Simulation summary

Crystal; Symmetry; Case; experimental value; Theory; Result
high-pressure clinoenstatite (magnesium metasilicate); C2/c, #15; -; -; hybrid DFT (HSE06); lowest zone-center optical phonon frequency (negative if imaginary) 158.1 1/cm
YSF; Pnma; -2% biaxial strain in the (001) plane; unstrained YSF (P63/mmc): volume = 19.88 Å³/atom (diffraction); r2SCAN+D3(BJ); mean atomic volume 19.6 Å³/atom